crystal, space group, system, theory, calculated band-gap energy [eV], expt.
corundum-type V2O3, R-3c, "+2.4% uniaxial strain along [0001], other dimensions held", r2SCAN meta-GGA, 0.0, unstrained V2O3 (phase not stated): band gap = 0.66 eV (70 K)
Ca4N2HI, R-3m, -, PBE0+SOC, 3.4, -
HfPdGa, P-6m2, -, HSE06 hybrid DFT, 0.0, -
Ba2SeH2, P-3m1, -, r²SCAN+D4, 2.3, -
NaLiHgF6, P312, -, HSE06 hybrid DFT, 0.0, -
BaMg4Sn2Si, P4/mmm, -, HSE06 hybrid DFT, 0.0, -
ordered Nb0.25Ta0.75, P42/mmc, lattice fixed to that of NbW3, HSEsol+SOC, 0.0, -
iron disilicide, Fm-3m, biaxially strained by -1% in the (111) plane, HSEsol, 0.0, "unstrained FeSi2 (beta (orthorhombic), Cmce): band gap = 0.81 eV (single crystal, 70 K, optical transmission)"